{"compound": "InGaP2", "space_group": "Pmn21", "method": "PBEsol", "average volume per atom [Å³/atom]": 23}
{"compound": "AlGa5N6 (aluminum gallium nitride)", "space_group": "P31m", "method": "GFN1-xTB (tight binding)", "average volume per atom [Å³/atom]": 13}
{"compound": "Rh", "space_group": "Fm-3m", "method": "BLYP", "average volume per atom [Å³/atom]": 15, "experiment": "volume 13.75 Å³/atom (diffraction)"}
{"compound": "delafossite PdCoO2", "space_group": "R-3m", "method": "PET-OMAD-S (machine-learned potential)", "average volume per atom [Å³/atom]": 10}
{"compound": "GeC5Si2", "space_group": "Cm", "method": "PET-OMAD-S (machine-learned potential)", "average volume per atom [Å³/atom]": 9}
{"compound": "hexagonal diamond Si", "space_group": "P63/mmc", "method": "GFN1-xTB (tight binding)", "average volume per atom [Å³/atom]": 22, "experiment": "Si (Fd-3m): volume 20.02 Å³/atom (diffraction)"}
{"compound": "In2GaAlP2As2", "space_group": "Pm", "method": "rev-vdW-DF2", "average volume per atom [Å³/atom]": 25}
{"compound": "BaPbHfZrO6", "space_group": "Pmmm", "method": "SevenNet-l3i5+D3(BJ) (machine-learned potential)", "average volume per atom [Å³/atom]": 15}
{"compound": "TaNbC", "space_group": "P3m1", "method": "PBEsol", "average volume per atom [Å³/atom]": 14}
{"compound": "ordered YScAl0.5In1.5N4", "space_group": "P2", "method": "PET-OMAD-S (machine-learned potential)", "average volume per atom [Å³/atom]": 12}
{"compound": "CsCuO (cesium copper oxide)", "space_group": "Cmcm", "method": "PET-OMat-S (machine-learned potential)", "average volume per atom [Å³/atom]": 27, "experiment": "volume 25.60 Å³/atom (diffraction)"}
{"compound": "thortveitite (Sc2Si2O7)", "space_group": "C2/m", "method": "rigid-ion Morse (force field)", "average volume per atom [Å³/atom]": 12, "experiment": "volume 11.47 Å³/atom (diffraction)"}
{"compound": "SrHfTa2O8 (strontium hafnium tantalum oxide)", "space_group": "Cm", "method": "SevenNet-0+D3(BJ) (machine-learned potential)", "average volume per atom [Å³/atom]": 14}
{"compound": "BaN2 (barium nitride)", "space_group": "C2/c", "method": "PBEsol", "average volume per atom [Å³/atom]": 18, "experiment": "volume 18.39 Å³/atom (295 K, diffraction)"}
{"compound": "ordered Mg0.2Cd0.2Zn0.6Se", "space_group": "Imm2", "method": "PET-OMat-S (machine-learned potential)", "average volume per atom [Å³/atom]": 25}
{"compound": "WMo5", "space_group": "C2/m", "method": "PBEsol", "average volume per atom [Å³/atom]": 15}
{"compound": "SnSi2O6", "space_group": "C2", "method": "MACE-MPA-0 (machine-learned potential)", "average volume per atom [Å³/atom]": 15}
{"compound": "ordered SrTe0.25S0.75", "space_group": "Pm-3m", "method": "MACE-MPA-0 (machine-learned potential)", "average volume per atom [Å³/atom]": 31}
{"compound": "HgAs2O6", "space_group": "P-31m", "method": "SevenNet-l3i5+D3(BJ) (machine-learned potential)", "average volume per atom [Å³/atom]": 12, "experiment": "volume 11.28 Å³/atom (293 K, diffraction)"}
{"compound": "intermetallic Au3In", "space_group": "Pmmn", "method": "PBEsol", "average volume per atom [Å³/atom]": 18, "experiment": "volume 17.98 Å³/atom (diffraction)"}
{"compound": "Hf3Zr3N6SO2", "space_group": "Cm", "method": "r²SCAN", "average volume per atom [Å³/atom]": 13}
{"compound": "H2P2ZrO6", "space_group": "P-3m1", "method": "PBE+D3(BJ)", "average volume per atom [Å³/atom]": 13, "experiment": "volume 12.89 Å³/atom (diffraction)"}
{"compound": "intermetallic Cs4Ba5Na3", "space_group": "Amm2", "method": "MACE-MPA-0 (machine-learned potential)", "average volume per atom [Å³/atom]": 75}
{"compound": "D022-ordered CrNi3", "method": "PBEsol", "remark": "not the ground state", "average volume per atom [Å³/atom]": 11}